Calculated properties

crystal & symmetry & case & theory & remark & result & expt. \\
\hline
ilmenite-type NiTiO$_{3}$ & - & - & r²SCAN & - & energy of formation -2.5 eV per atom & formation enthalpy -1202 kJ/mol, or -2.492 eV/atom (298 K, Kubaschewski's thermochemical tables) \\
tetragonal LaOCl & - & - & r²SCAN+D4 & - & energy of formation -3.6 eV per atom & formation enthalpy -243.9 kcal/mol (298 K) \\
B20 CrSi & - & - & HSE06+D3 & - & volume 12 Å³ per atom & volume 12.33 Å³/atom (diffraction) \\
CoGa$_{3}$ & P4$_{2}$/mnm & - & GGA-PBEsol & - & net moment 0.0 μB per atom & - \\
2H-WSe2 & P63/mmc & - & revPBE & it relaxed far from the starting structure; the highest polar mode's & TO phonon at Γ 295 cm⁻¹ & - \\
β-Nb$_{3}$Br$_{8}$ & - & - & BLYP & it relaxed far from the starting structure; the highest of several in any direction & LO phonon at Γ 278 cm⁻¹ & - \\
Na$_{2}$Ga$_{2}$GeS$_{6}$ & Fdd2 & - & vdW-DF-cx & - & energy of formation -0.8 eV per atom & - \\
hexagonal Pd$_{2}$Ge & P$\bar{6}$2m & - & HSEsol & - & lattice constant a 6.634 Å; lattice constant c 3.419 Å & a = 6.67 Å (C22) \\
layered perovskite Sr$_{2}$RuO$_{4}$ & - & - & revTPSS & in its own antiferromagnetic order & net moment 0.0 μB per atom & - \\
LuFe$_{2}$O$_{4}$ & R$\bar{3}$m & - & LDA & - & volume 11 Å³ per atom & volume 12.34 Å³/atom (diffraction) \\
AlTi4N3 & P63/mmc & - & r²SCAN & - & lattice constant a 2.980 Å; lattice constant c 23.405 Å & a = 2.988 Å (hexagonal) \\
corundum-type Mg$_{4}$Ta$_{2}$O$_{9}$ & - & - & BLYP & - & computed band gap 4.2 eV & - \\
double perovskite Sr$_{2}$YTaO$_{6}$ & - & - & BLYP & - & static permittivity 32 & Sr(Y0.5Ta0.5)O3 (alloy, perovskite): static permittivity 28 (ceramic, microwave frequency) \\
CaCuP$_{2}$O$_{7}$ & P2$_{1}$/c & - & HSE & - & static permittivity 8 & static permittivity 7.33 (ceramic, at microwave frequency) \\
Fe$_{2}$(SeO$_{3}$)$_{3}$ & P6$_{3}$/m & - & revPBE & - & energy of formation -0.8 eV per atom & Fe2(SeO3)3 (phase not stated): formation enthalpy -1706.2 kJ/mol, or -1.2631 eV/atom (298 K) \\
wittichenite BiCu$_{3}$S$_{3}$ & - & - & r²SCAN+D4 & - & lattice constant a 6.631 Å; lattice constant b 7.521 Å; lattice constant c 10.488 Å & a = 6.716, b = 7.723, c = 10.395 Å (diffraction, on the paper's own axes) \\
calcite-type ZnCO$_{3}$ & - & - & B3LYP & - & lattice constant a 4.694 Å; lattice constant c 15.278 Å & a = 4.66, c = 15.02 Å (smithsonite) \\
sodium β-alumina (NaAl$_{11}$O$_{17}$) & - & - & optB86b-vdW & - & energy of formation -3.1 eV per atom & - \\
alamosite (PbSiO$_{3}$) & - & - & r²SCANh & - & volume 15 Å³ per atom & volume 14.79 Å³/atom (diffraction) \\
L21 Ru$_{2}$MnGe & - & - & rVV10 & - & lattice constant a 6.042 Å & a = 5.985 Å (powder) \\
Ni$_{2}$MnGa & Fm$\bar{3}$m & - & r²SCAN & - & spin moment of Ni 0.57 μB; spin moment of Mn 3.66 μB & ordered moment 0.24 μB (L2_1, for Ni, extrapolated to 0 K by fit, polarised neutron scattering), ordered moment 2.74 μB (L2_1, for Mn, extrapolated to 0 K, polarised neutron scattering) \\
BiCdO$_{2}$Cl & P2$_{1}$/m & - & HSEsol & - & computed band gap 4.1 eV & - \\
Pd$_{2}$In$_{3}$ & P$\bar{3}$m1 & - & r²SCAN0 & - & lattice constant a 4.537 Å; lattice constant c 5.510 Å & a = 4.52, c = 5.49 Å (D5_13) \\
MgCu2-type HfMo$_{2}$ & - & - & vdW-DF3-opt2 & - & energy of formation -0.1 eV per atom & formation enthalpy -19.2 kJ/mol (powder, high-temperature direct synthesis calorimetry) \\
pyrite-type MnSe$_{2}$ & - & - & B3LYP & - & computed least direct gap 2.37 eV & - \\
olivine-type Cd$_{2}$GeO$_{4}$ & - & - & LDA & - & computed band gap 1.1 eV & band gap 3.15 eV (indirect) \\
Cr$_{2}$(SO$_{4}$)$_{3}$ & R$\bar{3}$ & - & r²SCAN0 & - & lattice constant a 8.124 Å; lattice constant c 21.946 Å & a = 8.124, c = 21.944 Å (diffraction) \\
monoclinic CdSiO$_{3}$ & - & - & HSE & - & energy of formation -2.2 eV per atom & formation enthalpy -1189 kJ/mol (monoclinic, 298 K) \\
defect chalcopyrite HgGa$_{2}$Se$_{4}$ & - & on the r2SCAN+rVV10 structure & QSGW with the vertex & - & computed band gap 2.3 eV & band gap 1.95 eV (300 K, unpolarized, optical absorption) \\
Ag$_{2}$CrO$_{4}$ & Pnma & - & vdW-DF2 & - & computed band gap 1.4 eV & band gap 1.82 eV (orthorhombic, powder, UV-vis diffuse reflectance) \\
zinc-blende CdSe & F-43m & - & revPBE+D3 & - & volume 28 Å³ per atom & CdSe (P63mc): volume 28.05 Å³/atom (diffraction) \\
zincblende SiC & - & - & vdW-DF-cx & - & isotropic shear modulus 186 GPa; isotropic Young's modulus 434 GPa; isotropic Poisson's ratio 0.167; elastic constant C11 385 GPa; elastic constant C12 133 GPa; elastic constant C13 133 GPa & shear modulus 168 GPa (β, single crystal, unrelaxed, resolved on {111}<110> slip system, from measured elastic constants), Young's modulus 450 GPa (polycrystal, CVD, average of commercial grades), Poisson's ratio 0.181 (cubic, polycrystal, 293 K, isotropic average from single-crystal data), C11 395 GPa, C12 146 GPa (β (zincblende)) \\